Simulation summary

With DFT-PBEsol, we obtain for ZrTi2N3(10-10) surface (space group P-3m1) (10.7 Å thin film) a work function Φ of 4.0 eV.
With DFT-PBE, we obtain for Al2O3(11-20) surface (space group R3m) (9.1 Å thin film) a surface energy per unit area of 1.4 J/m2. In the lab, Al2O3 (phase not stated) shows a mean surface energy of 0.905 J/m² (polycrystal).
Calculations on an Au-for-Pt substitution (Au_Pt) in A15 Mo3Pt (space group Pm-3n) (25% Au substitution) with DFT-PBE yield an average DOS within approximately ±0.4 eV of the Fermi level of 0.889 states/eV per atom.
With optB88-vdW, we obtain for In3PAs2(010) surface (space group Imm2) (12.8 Å thin film) a valence band maximum below the vacuum level of 5.1 eV.
With DFT (LDA), we obtain for a neutral vacancy on the Ga sublattice (V_Ga) in GaNbO4 (space group Pmc21) (24 atoms per supercell) a cell spin magnetic moment of 1 Bohr magnetons and a max. atomic spin moment ms of 0.617 Bohr magnetons.
With MACE-MPA-0 (machine-learned potential), we obtain for the (100) surface of MoFeAl (space group I4mm) (4.2 Å film) a surface energy per unit area of 2.5 J/m2.
Calculations on ZrGe2Si3O12 (space group P1) with DFT-r2SCAN yield an effective mass of electrons of 0.59 m_e.
Calculations on a neutral Hg-on-S antisite (Hg_S) (next to 4 Zn) in HgZn2S3 (space group P63mc) (36 atoms per supercell) with DFT-PBE yield an average outward displacement of the defect's nearest neighbors of 0.290 Å and a largest atomic shift in the host crystal of 0.346 Å.
Calculations on FeCo7 (space group P-6m2) with DFT-PBEsol yield a calculated VBM–CBM gap of 0.0 eV.
With DFT-PBE, we obtain for Si7C3 (space group Cm) a unit-cell parameter a of 5.639 Å, a cell parameter along the b axis of 3.256 Å and a unit cell dimension c of 14.82 Å.
With DFT-PBEsol, we obtain for a N-for-O substitution (N_O) (site 3 of 3) in Ta2O5 (space group Pmmn) (5% N substitution) (remark: doubtful) a cell spin magnetic moment of 1.001 Bohr magnetons and a max. atomic spin moment ms of 0.456 Bohr magnetons.
With DFT-PBE, we obtain for ordered FeTe0.5S1.5 (space group Pm) (remark: doubtful: the gap is so narrow that the bands may be inverted) an orientationally averaged effective hole mass (harmonic average) of 0.692 m_e.
Calculations on InGa2AlO6 (space group Cm) with DFT-PBE yield a V/N of 11 A^3/atom.
Calculations on Na2Li2AgCl3Br2 (space group Imm2) with PET-MAD-S 1.6 (machine-learned potential) yield a V/N of 22 A^3/atom.
With DFT-PBE, we obtain for the (100) surface of Y3Ag2 (space group P4/mbm) (12.5 Å film) a surface energy per unit area of 1.0 J/m2.
With DFT-PBEsol, we obtain for a Ga-for-Sn substitution (Ga_Sn) (next to 6 S) in ordered SnS1.75Se0.25 (space group R3m) (1 of 8 replaced) (remark: doubtful: it includes the strain energy of another functional's geometry) a substitutional energy of 0.9 eV.
With DFT-PBE, we obtain for Sr2HfZrO6 (space group I4/m) (remark: doubtful: the cell and its end members may not have kept one structure) an excess enthalpy over a mechanical mixture of I4/mcm SrZrO3 and I4/mcm SrHfO3 of 0.116 meV per atom.
With DFT-PBE, we obtain for alpha-KBH4 (space group F-43m) (remark: doubtful) a V/N of 12 A^3/atom. When KBH4 (P42/nmc) is measured, the volume is 12.01 Å³/atom (diffraction).
With DFT-r2SCAN, we obtain for a sheet of WS2 (space group P63/mmc) (layer number N = 1) (remark: doubtful: it includes the strain energy of another functional's geometry) a formation energy of -0.9 eV per atom.
Calculations on B31 NiSi(100) surface (15.3 Å thin film) with DFT-PBEsol yield an average DOS within approximately ±0.2 eV of the Fermi level of 0.401 states/eV per atom.
With RPBE, we obtain for NaLiTa2O6 (space group R3) (remark: doubtful: it relaxed to a cell whose proportions differ from the given one's by over 8%) a V/N of 14 A^3/atom.
Calculations on Ti(111) surface (space group Fm-3m) (9.5 Å thin film) with DFT-PBEsol yield an average DOS within approximately ±0.2 eV of the Fermi level of 2.016 states/eV per atom.
Calculations on a neutral Zr vacancy in ZrO2 (space group Pnma) (24-atom cell) with DFT-r2SCAN yield a cell spin magnetic moment of 4 Bohr magnetons and a max. atomic spin moment ms of 0.746 Bohr magnetons.
With DFT-HSE06, we obtain for ordered InTe0.5S0.5(100) surface (space group Pmn21) (8.4 Å thin film) a calculated lowest direct band-gap energy E_dir of 1.520 eV.